PW91 predicts that the neutral point defect Sb_Bi (site 1 of 2) in a sheet of Bi2 In1 Sb1 Te6 (20 atoms/cell) (remark: doubtful) has an ionization potential (IP) of 5.26 eV. LDA gives an Al1 In1 P1 Sb1(11-20) slab (R3m, no. 160) (d_slab = 4.2 Å) a surface formation energy of 0.47 J/m2. PET-OMat-S (machine-learned potential) gives the point defect In_Sn (next to 4 Ge) in Ge3 Si1 Sn2 (P3m1, no. 156) (1/8 substitution) a ΔE_sub of 0.30 eV. GGA-PBEsol gives C2 Hf5 N4 V1 (Cm, no. 8) a density of electronic states g(E) within roughly 0.4 eV on either side of the Fermi level of 0.315 states/eV per atom, a degree of spin polarisation around E_F of 7.76 % and a maximum local spin moment of 0.771 Bohr magnetons. GGA-PBEsol predicts that Ag1 Zr2 (I4/mmm, no. 139) has a mean atomic volume of 20.6 Å3/atom. Experiment gives it a volume of 21.08 Å³/atom (diffraction). r2SCAN+D3(BJ) predicts that the point defect P_O (site 3 of 3) in Mg3 O5 Zn2 (R-3m, no. 166) (1/20 substitution) (remark: doubtful: it includes the strain energy of another functional's geometry) has a ΔE_sub of 7.87 eV. PBE+D3(BJ) gives the neutral point defect Li_i in Ga3 In1 S2 Se2 (P3m1, no. 156) (32-atom supercell, referenced to the pure elements) (remark: doubtful) a formation enthalpy of -0.70 eV. GGA-PBEsol gives a Co1 Cu1(11-20) slab (P-6m2, no. 187) (d_slab = 4.9 Å) a magnetic moment per atom of 0.90 μ_B/atom. LDA predicts that a neutral Cu interstitial in Ge2PbC3 (P3m1) (24-atom cell) has a density of electronic states g(E) within roughly 0.4 eV on either side of the Fermi level of 0.226 states/eV per atom. r2SCAN+rVV10 gives P substituting for Se in GeSe2 (P-3m1) (25% P) a density of electronic states g(E) within roughly 0.4 eV on either side of the Fermi level of 0.267 states/eV per atom. GGA-PBEsol gives CuAu-ordered InGaP2 (P-4m2, no. 115) (remark: doubtful) a bulk modulus K of 81 GPa. GGA-PBE predicts that O substituting for H (2-fold site) in K2MgH4 (I4/mmm) (under +3.6% of biaxial strain in the (001) plane, 12.5% O) has a net spin magnetic moment per cell of 1 Bohr magnetons and a maximum local spin moment of 0.181 Bohr magnetons.